Simulation summary

Ga6N2P3As [No. 156], +3% biaxial strain in the (0001) plane, other dimensions held / r²SCAN / mean distance to the nearest neighbour 2.199 Å / shortest distance from N to its first shell of neighbours 1.951 Å / longest distance from N to its first shell of neighbours 2.242 Å
Rb3RhH6 [Fm-3m], -2.4% uniaxial strain along [110], other dimensions held / HSE06 / calculated band gap 4.6 eV
3R-indium zinc sulfide, +0.5% biaxial strain in the (0001) plane / PET-OMAD-S+D3(BJ) (machine-learned potential) (remark: without LO-TO splitting) / highest zone-center phonon 367 cm⁻¹
Ga4PAs2Bi [Amm2] / rev-vdW-DF2 / volume 25 Å³ per atom
InGa4As5 [No. 119] / evGW@r2SCAN / calculated band gap 1.3 eV; vs lab value: Ga0.8In0.2As (alloy, F-43m): band gap 1.13 eV (film, 300 K, direct, epitaxial single crystal on (100) GaAs, n = 1e17 to 1e18 cm-3, electroreflectance)
Hf2Co [No. 140] / HSE06 / volume 18 Å³ per atom
KZnAs [No. 129] / PET-MAD-S 1.6 (machine-learned potential) / formation energy -0.6 eV per atom
CaAg2SnSe4 [I-4] / r²SCAN / density 4.842 g/cm³ / mean distance to the nearest neighbour 2.618 Å / lattice constant a 6.124 Å / lattice constant c 12.63 Å / mean distance from the Ca site to its 4 nearest neighbours 2.834 Å
LaSc2In3 [No. 123] / GGA-PBEsol / formation energy -0.5 eV per atom
V8Rh [No. 139], +2.4% uniaxial strain along [001] / HSE06 / density of states within about 0.2 eV of the Fermi level 0.760 states/eV per atom / energy relative to the unstrained cell 5.752 meV/atom / uniaxial stress, positive in tension 6.233 GPa
silver aluminum disulfide [No. 166], -1% biaxial strain in the (0001) plane / rev-vdW-DF2 / energy relative to the unstrained cell 1.860 meV/atom / mean in-plane stress, positive in tension -1.445 GPa
OsRuFe2P8 [No. 12], +1% uniaxial strain along [001] / GGA-PBEsol / volume 14 Å³ per atom
mercuric cyanamide [No. 14], +2.4% uniaxial strain along [001], other dimensions held / r2SCAN+rVV10 / lowest optical phonon at the zone centre (negative if imaginary) 31.44 cm⁻¹
barium zinc oxide [No. 166] / rigid-ion Morse (force field) (remark: doubtful: it relaxed to a cell whose proportions differ from the given one's by over 8%) / volume 23 Å³ per atom; vs lab value: BaZnO2 (P3121): volume 16.84 Å³/atom (diffraction)
MgBePb2As4 [No. 82] / GGA-PBEsol / bulk modulus 52 GPa
ZnInGa3 [No. 8] / r²SCAN / lowest optical phonon at the zone centre (negative if imaginary) 32.28 cm⁻¹
CaY2F8 [No. 12] / HSE06 / density 3.527 g/cm³ / mean distance to the nearest neighbour 2.187 Å / lattice constant a 9.409 Å / lattice constant b 6.976 Å / lattice constant c 5.484 Å / β of the conventional cell 104.7 °
GaAlAsN [No. 26] / TASK / calculated band gap 1.1 eV
disilicon hexabromide [No. 148], at 3 GPa / PBEsol+D3 / calculated band gap 3.9 eV
RbKAuP [P21/m] / GGA-PBEsol / calculated band gap 0.8 eV
In4Pb [C2/m] / HSE12 / calculated band gap 0.0 eV
InAlPAs [P2221] / LDA / formation energy -0.4 eV per atom
MgZrIrIn [F-43m] / LDA / calculated smallest direct gap 1.199 eV
HfWTiN3 [No. 164] / r2SCAN+D3(BJ) / volume 10 Å³ per atom